DFT results

We ran DFT (r2SCAN) on Cs4IS4Ta in Pmc21 and found that its computed direct gap Eg^dir is 3.30 eV and its computed E_gap with SO coupling is 3.26 eV.
When BFe3O6 in P63/m is calculated with hybrid DFT (HSE06), the computed direct gap Eg^dir is 3.90 eV and the mass density is 4.38 g/cm³.
We ran DFT (r2SCAN) on Mg2O3V in Cm and found that its mass density is 4.29 g/cm³, its E_compound − E_competing phases is 20 meV atom⁻¹ and its atomization energy per atom is 5.48 eV atom⁻¹.
We ran r²SCAN+U on FeO4SrY in Pmma and found that its magnetic moment per atom is 0.00 μB per atom.
We ran DFT (r2SCAN) on N2SiV in R-3m (NSP calculation) and found that its shear elastic modulus is 231 GPa and its E-modulus is 556 GPa.
We ran hybrid DFT (HSE06) on YO(OH) (yttrium oxyhydroxide) in Pmn21 and found that its cell volume per atom is 11.6 Å^3/atom.
When Fe(OH)3·H2O in Pc is calculated with r²SCAN+U+rVV10, the E_form is -1.22 eV atom⁻¹.
We ran PBEsol+DMFT at 600 K with a fixed double counting on isoferroplatinum (FePt3) (double counting: fixed, kelvin: 600) and found that its smaller of the magnetic-ion shares of the valence and conduction band edge states in DMFT, taken as 0 when no gap exists or a wide band sets it is 0.0 %.
We ran DFT (r2SCAN) on ScAlSi in Pnma and found that its mass density is 3.26 g/cm³, its atomization energy per atom is 4.68 eV atom⁻¹ and its density of states at the Fermi level is 0.30 per eV per atom.
When CuKMn2O6 in Cmcm is calculated with r²SCAN+U, the E_form is -1.66 eV atom⁻¹.
We ran r²SCAN+rVV10 on Br2NbSe2 in C2/m and found that its cell volume per atom is 25.8 Å^3/atom. Measurements on it find a volume of 25.58 Å³/atom (293 K, diffraction).
We ran DFT (r2SCAN) on BeCTi in P4/nmm and found that its computed bandgap is 0.00 eV.
When Mn3F8 in P2 is calculated with r²SCAN+U, the mass density is 3.67 g/cm³ and the E_compound − E_competing phases is 23 meV atom⁻¹.
We ran hybrid DFT (HSE06) on F8HfPb2 in Pnma and found that its computed direct gap Eg^dir is 7.03 eV, its mass density is 7.64 g/cm³ and its E_compound − E_competing phases is 11 meV atom⁻¹.
We ran r²SCAN+rVV10 on Cl2RbTl in Fm-3m and found that its cell volume per atom is 28.3 Å^3/atom.
We ran r²SCAN0 on YF3 (yttrium trifluoride) in P63cm and found that its computed bandgap is 11.51 eV.
When Cs2RbAuGe4 in Pmn21 is calculated with r²SCAN+rVV10, the shear elastic modulus is 10 GPa and the E-modulus is 26 GPa.
When Cl3TlZn in Cmcm is calculated with DD-r²SCANH with spin-orbit coupling, the excess of the smallest direct bandgap over the fundamental bandgap at the DD-r2SCANH level is 0.42 eV.
When CeCl6Tl2 in Fm-3m is calculated with DFT (r2SCAN), the E_form is -1.79 eV atom⁻¹.
We ran r²SCAN+rVV10 on KMn2NS in I4mm and found that its E_form is -0.81 eV atom⁻¹.
When K2Mn2OS2 in I4/mmm is calculated with r²SCAN+rVV10, the E_form is -1.45 eV atom⁻¹.
When Ba2GaTe5Y in Ima2 is calculated with hybrid DFT (HSE06), the computed bandgap is 1.82 eV. Experimentally, Ba2GaTe5Y (Cmc21) has a band gap of 1.08 eV (powder, diffuse reflectance).
We ran DFT (r2SCAN) on NiMo2S4 in P-1 and found that its E_form is -0.76 eV atom⁻¹.
We ran DFT (r2SCAN) on OZr8 in P-3m1 and found that its E_form is -0.57 eV atom⁻¹.